DFT results

- PaOCl3 (C2/m): r2SCAN+rVV10 density 4.61 g cm⁻³, formation energy ΔEcp relative to the most competing phases -17 meV per atom, atomization energy per atom 5.41 eV atom⁻¹
- Rb2Mn7S8 (C222): DFT-PBE formation energy -0.79 eV atom⁻¹
- ZnYCsTe3 (R3m): hybrid DFT (HSE06) theoretical minimum direct band gap 1.93 eV
- TiCrSbO6 (P42nm): DFT (r2SCAN) net magnetic moment μ 0.00 μ_B/atom
- TlThLi (P63/mmc): DFT-PBE net magnetic moment μ 0.00 μ_B/atom
- FeMgLiF6 (P42nm), element: Li: r2SCAN+U mean binding energy of lithium in the compound 6.82 eV atom⁻¹, average open-circuit voltage (OCV) for full lithium removal 6.82 V, (V_filled − V_empty)/V_empty for Li insertion -0.5 %, energy above competing phases after complete Li removal 44 meV per atom, mean Li extraction potential from full to zero Li content 6.82 V
- ZrFeCl6 (P-31c): r2SCAN+U+rVV10 formation energy -1.76 eV atom⁻¹
- Bi5ZrSm3 (P63/mcm): DFT-PBEsol Hubbard-I promotion energy of an f electron into empty conduction states 6.2 eV
- CoMn2O4 (Cm): r2SCAN+U largest atomic magnetic moment 3.96 μB, net magnetization 0.77 T, energy of the lowest non-ferromagnetic order relative to the ferromagnetic state -36 meV per magnetic atom; vs experimental value: CoMn2O4 (spinel): saturation moment per atom = 0.014 μB (4 K)
- Hg3Tl2O4 (C2/c): r2SCAN+rVV10 formation energy -0.50 eV atom⁻¹
- FeO (Cmcm): r2SCAN+U formation energy -1.35 eV atom⁻¹; vs experimental value: FeO (Fm-3m): formation enthalpy = -272 kJ/mol (powder, tabulated thermochemical value)
- P4O6S2 (C2/c): r2SCAN+D4 formation energy -1.45 eV atom⁻¹
- HfCaSiO5 (C2/c): DFT-PBE theoretical band gap 4.91 eV
- ScLuLa2O6 (P21/c): DFT-PBE atomic volume 14.2 A^3/atom
- CuLiRb4O4 (C2/m): DFT (r2SCAN) density 4.68 g cm⁻³, formation energy ΔEcp relative to the most competing phases 77 meV per atom, atomization energy per atom 3.18 eV atom⁻¹
- PbS (P4/nmm): r2SCAN+rVV10 net magnetic moment μ 0.00 μ_B/atom
- CoNiAs (F-43m), double counting: fixed, kelvin: 600: PBEsol+DMFT at 600 K with a fixed double counting magnetic-ion character at the poorer band edge in DMFT, set to 0 if gapless or if a wide band determines the gap 0.0 %
- NbPb2LiO5 (P4mm): DFT (r2SCAN) formation energy -2.06 eV atom⁻¹
- Al3Co3Si4 (Im-3m): DFT (r2SCAN) atomic volume 13.0 A^3/atom
- tetragonal CrKF3: r2SCAN+U fit to orders, mean field mean-field T_N from exchange constants fitted to magnetic orderings 156 K
- La4Co3Ni (Pmm2): DFT-PBE density 7.23 g cm⁻³, formation energy ΔEcp relative to the most competing phases 46 meV per atom, atomization energy per atom 4.71 eV atom⁻¹, Fermi-level density of states 0.80 per eV per atom
- MnKBr3 (Pnma): r2SCAN+U theoretical band gap 3.75 eV
- SbF3 (R-3): DFT-PBE density 3.38 g cm⁻³, formation energy ΔEcp relative to the most competing phases 27 meV per atom, atomization energy per atom 3.84 eV atom⁻¹; vs experimental value: SbF3 (Ama2): density = 4.38 g/cm³ (288 to 298 K), cohesive energy = 352 kcal/mol, or 3.82 eV per atom (298 K)
- Ni2La2Li5N4 (I4/mmm), double counting: following, kelvin: 600: PBEsol+DMFT at 600 K, paramagnetic paramagnetic DMFT band gap 0.0 eV, m*/m_DFT from DMFT 1.7, DMFT electronic specific heat coefficient per formula unit 33.2 mJ/(mol K²), largest long-lived local moment of the paramagnet along a single axis from dynamical mean-field theory 0.3 μB, maximum DMFT instantaneous local moment √⟨m_z²⟩ 0.99 μB